Calculations on Pb₃SnS₃Se [Cm] with r²SCAN yield an enthalpy of formation of -0.6 eV per atom.

With PBEsol, we obtain for Al₂PtRu₂Ti [Cmmm] a K0 of 223 GPa.

Calculations on PbSrP [P4/nmm] (at a pressure of 1.5 GPa) with PET-MAD-S 1.6 (machine-learned potential) (remark: without LO-TO splitting) yield a maximum zone-center phonon frequency (no LO-TO splitting) of 325 1/cm.

With LDA, we obtain for In₂Sr [P4/nmm] a density of states within about 0.2 eV of the Fermi energy of 0.320 states/eV per atom.

Calculations on In₂Au₂Lu [I4/mmm] with PET-OMat-S (machine-learned potential) yield a mean atomic volume of 23 A^3/atom.

With r²SCAN, we obtain for Pb₂Ge₂S₃Se [R3̄m] (remark: doubtful: the gap is so narrow that the bands may be inverted) a mh* (harmonic average over directions) of 0.086 m₀.

With PBEsol, we obtain for PdV₂CaO₈ [P3̄] (remark: doubtful: two programs disagree under PBEsol) a birefringence Δn (ne − no) of -0.322.

Calculations on InAgSe₂ [R3̄m] with LDA yield a density of states within about 0.2 eV of the Fermi energy of 0.366 states/eV per atom and an average Fermi velocity of 4.255 10⁵ m/s.

Calculations on ZnLaPO [R3̄m] (-3% uniaxial deformation along [112̄0]) with HSE03 (remark: without LO-TO splitting) yield a maximum zone-center phonon frequency (no LO-TO splitting) of 420 1/cm.

Calculations on Sr4Au4BiSb3 [P-43m] with r²SCAN yield an enthalpy of formation of -0.9 eV per atom.

With HSE06, we obtain for Ca₃BaSe₄ [P6₃/mmc] a calculated band-gap energy of 2.7 eV.

With PBEsol, we obtain for SiSn [Pnnm] (remark: without LO-TO splitting) a maximum zone-center phonon frequency (no LO-TO splitting) of 454 1/cm.

With PET-OMat-S (machine-learned potential), we obtain for Y2SnSe [R-3m] a minimum optical phonon frequency ω_min at the Γ point (imaginary modes negative) of 114.5 1/cm.

With PBEsol, we obtain for CdMg₂TeSe₂ [Cc] (remark: doubtful) a mh* (harmonic average over directions) of 0.379 m₀.

With PET-OMat-S (machine-learned potential), we obtain for Nb₂TaGe₆ [C222] a mean atomic volume of 16 A^3/atom.

Calculations on Ca3In2Ga [Cmmm] with r2SCAN+rVV10 yield a mean atomic volume of 27 A^3/atom.

Calculations on AlHg₃La [I4mm] (ε_biax = -1% in the (001) plane) with LDA yield a mean atomic volume of 23 A^3/atom.

Calculations on Ga6N5As [P31m] with HSE06 yield a calculated lowest direct bandgap of 2.148 eV.

Calculations on PbNa₂I₄ [Cmmm] (ε_biax = +1.2% in the (001) plane) with r²SCAN yield a mean atomic volume of 40 A^3/atom.

With PBEsol, we obtain for Rb2LiSb [Cmcm] a calculated band-gap energy of 0.8 eV.

Calculations on In4GaP5 [I-4] (-1.5% uniaxial strain along [100]) with PBEsol yield a strain-induced change in total energy of 1.212 meV/atom and a uniaxial stress σ (positive in tension) of -1.054 GPa.

With r2SCAN+SOC, we obtain for hR24-WB₃ a density of states within about 0.2 eV of the Fermi energy of 0.093 states/eV per atom.

With r²SCAN, we obtain for InBiO₃ [Pmc2₁] a mean atomic volume of 15 A^3/atom. In the lab, InBiO3 (Pna21) shows a volume of 13.99 Å³/atom (diffraction).

Calculations on BiLi₂NaI₆ [R3] with r²SCAN yield a mean atomic volume of 36 A^3/atom.

Calculations on HfZr5N6 [P-6m2] with r²SCAN yield a mean atomic volume of 12 A^3/atom.

Calculations on InCu₄Co [F4̄3m] with r²SCAN (remark: not the ground state) yield a density of states within about 0.2 eV of the Fermi energy of 0.468 states/eV per atom, a near-EF spin polarization of -14.05 % and a max. atomic spin moment ms of 1.993 μ_B.

Calculations on Sn₃Ir₃Ru₃In₂Mg [Imm2] with HSE06 yield a calculated band-gap energy of 0.0 eV.

With PET-OMAD-S (machine-learned potential), we obtain for VLaO₄ [I4₁/a] (input structure in space group I41/a) (remark: without LO-TO splitting) a maximum zone-center phonon frequency (no LO-TO splitting) of 804 1/cm. Experimentally, VLaO4 (monazite, P21/c) has a highest zone-centre phonon of 881 cm⁻¹ (infrared).

Calculations on InLaSi₂ [P3̄m1] with PBEsol yield an enthalpy of formation of -0.4 eV per atom.

With PBEsol, we obtain for AlGa₃As₃Sb [R3m] (under +1.2% shear between [0001] and [11̄00]) a minimum optical phonon frequency ω_min at the Γ point (imaginary modes negative) of 40.48 1/cm.

Calculations on SnCuLiMgSe₄ [I4̄] with PET-OMAD-S (machine-learned potential) yield a stiffness matrix element C44 of 20.98 GPa, a frequency of the highest optical mode at Γ in the computed cell of 363.1 1/cm, an enthalpy of mixing ΔH_mix from the I4̄ end members MgCu₂SnSe₄ and MgLi₂SnSe₄ of 7.864 meV/atom, a ν_VRH of 0.336, a polycrystalline longitudinal elastic wave velocity vl of 3.812 km/s and a speed of sound (shear waves, polycrystal) of 1.894 km/s.

With LDA, we obtain for ScCdSe₂ [P4/mmm] an enthalpy of formation of -1.0 eV per atom.